Computed values

With r²SCAN, we obtain for Ga5Zn3Ca4 (No. 6) a compression modulus of 56 GPa. Calculations on niobium(II) oxide (NbO) (No. 221) with r²SCAN yield a compression modulus of 260 GPa. With r2SCAN+U, we obtain for MnCaBa2O6 (No. 15) a compression modulus of 113 GPa. Calculations on ZnCd7Te8 (No. 216) with r2SCAN+rVV10 yield a compression modulus of 44 GPa. With r²SCAN, we obtain for beta-silver(I) selenide a compression modulus of 65 GPa. With r²SCAN, we obtain for orthorhombic iron tetraboride a compression modulus of 283 GPa. As measured, FeB4 (Pnnm) has a bulk modulus of 252 GPa (orthorhombic Pnnm, 300 K, single crystal X-ray diffraction in diamond anvil cell). Calculations on W2Ta5 (No. 166) with r²SCAN yield a compression modulus of 230 GPa. With r²SCAN, we obtain for LaCo2AsN (Cmcm) a compression modulus of 139 GPa. With r2SCAN+U, we obtain for V4CrFe3O16 (No. 5) a compression modulus of 151 GPa. Calculations on Pd4MoNb (No. 47) with r²SCAN yield a compression modulus of 226 GPa. Calculations on LaBi2TaO7 (Imma) with r²SCAN yield a compression modulus of 146 GPa. With r²SCAN, we obtain for Ga5IrSc3 (No. 189) a compression modulus of 110 GPa.